DFT results

With DFT-HSE06, we obtain for monoclinic AuRbCs3I2Cl (space group Pm) a computed band gap of 4.03 eV.
With DFT-PBEsol, we obtain for tetragonal Pt4Mo (space group I4/m) (under biaxial strain of +1% in the (001) plane) a density of states N(E) averaged over approximately E_F ± 0.2 eV of 0.909 states/eV per atom, a strain-induced change in total energy of 3.593 meV/atom and an average in-plane normal stress (+ tensile, − compressive) of 3.804 GPa.
Calculations on cubic barium zirconate (space group Pm-3m) (uniaxial ε_[001] = +2%, ε_⊥ = 0) with QSGW yield a computed direct band gap of 5.917 eV. Experimentally, unstrained BaZrO3 (cubic perovskite, Pm-3m) has a smallest direct gap of 4.86 eV (UV-visible transmittance).
With PBEsol+U, we obtain for Zn3S2Se (space group R3m) (+4.5% biaxial strain in the (0001) plane, other dimensions held) a strain-induced change in total energy of 38.14 meV/atom and an average in-plane normal stress (+ tensile, − compressive) of 6.429 GPa.
Calculations on monoclinic Zn4SeS2Te (space group Cm) with DFT-r2SCAN yield a ΔE_f of -0.79 eV per atom.
Calculations on hexagonal Nb2TaC3 (space group P-62c) with PET-OMAD-S (machine-learned potential) (remark: doubtful: the cell and its end members may not have kept one structure) yield a mixing enthalpy with respect to P-62m TaC and P-62m NbC of -11.46 meV/atom.
With evGW0@PBEsol, we obtain for monoclinic In2C3N6 (space group C2/m) (-1.5% [100] uniaxial strain) a computed direct band gap of 3.399 eV.
With DFT-HSE06, we obtain for rhombohedral CoGaLa2O6 (space group R-3) a lowest ω_opt(Γ) (< 0 if imaginary) of 50.42 cm⁻¹.